Crystal  Symmetry  Method  Atomic volume [Å³/atom]  lab value
LuRh3B  Pm-3m  r²SCAN  14.2  volume = 13.99 Å³/atom (diffraction)
YMnGe  Pnma  r²SCAN  20.0  volume = 19.69 Å³/atom (diffraction)
CeIrSn  P-62m  r²SCAN  21.9  -
LaCo2SbN  Cmcm  r²SCAN  16.3  -
ScTa<sub>4</sub>N<sub>5</sub>  I4/m  r²SCAN  10.7  -
Sr2(BH4)3F  Cmcm  r²SCAN  10.8  -
Li4Sn  R-3m  PBEsol  17.5  -
YCuAl  P-62m  PBE  19.3  -
Heusler Co<sub>2</sub>MnGa  Fm-3m  PBE  11.7  -
SrB<sub>2</sub>O<sub>4</sub>  I-4  r²SCAN  10.3  SrB2O4 (Pbcn): volume = 12.26 Å³/atom (293 K, diffraction)
B<sub>4</sub>C<sub>3</sub>  P6<sub>3</sub>/m  r²SCAN  7.8  -
Ag<sub>2</sub>PbO<sub>2</sub>  C2/c  r2SCAN+rVV10  17.1  volume = 17.34 Å³/atom (diffraction)